DFT results

Hg2GeSiAs4 (I-4, #82) by r2SCAN+rVV10 -> calculated band gap 0.00 eV
BaSr8In12Se15 (P31m, #157) by HSE06 -> calculated band gap 1.20 eV
Lu2Y2C3 (Cmmm, #65) by HSE06 -> calculated band gap 0.00 eV
K2VSeO5F (P21/c) by HSE06 -> calculated band gap 4.68 eV
half-Heusler ScNiSb (F-43m) by HSE06 -> calculated band gap 0.40 eV; vs experiment: band gap 0.38 eV (Arrhenius fit of resistivity)
Na3SbO (Cm, #8) by HSE06 -> calculated band gap 1.32 eV
Na8As2S (C2/m, #12) by HSE06 -> calculated band gap 0.86 eV
BeWO4 (F-43m, #216) by HSE06 -> calculated band gap 6.40 eV
Cs2Li2SeS (P4/nmm, #129) by HSE06 -> calculated band gap 3.45 eV
Th6Zr21C26 (Fm-3m, #225) by PBEsol -> calculated band gap 0.00 eV
LaScZr2S6 (C2/m, #12) by HSE06 -> calculated band gap 0.00 eV
Li5V4O12F (P2_1/c, #14) by HSE06 -> calculated band gap 4.04 eV
Lu3TaV7SiO24 (P1, #1) by HSE06 -> calculated band gap 2.58 eV
LiSr2IrO6 (I4/m, #87) by HSE06 -> calculated band gap 0.36 eV
Lu2O2Te (Pnma, #62) by r²SCAN -> calculated band gap 2.04 eV
B1 BeO by HSE06 -> calculated band gap 10.30 eV; vs experiment: BeO (P63mc): band gap 10.4 eV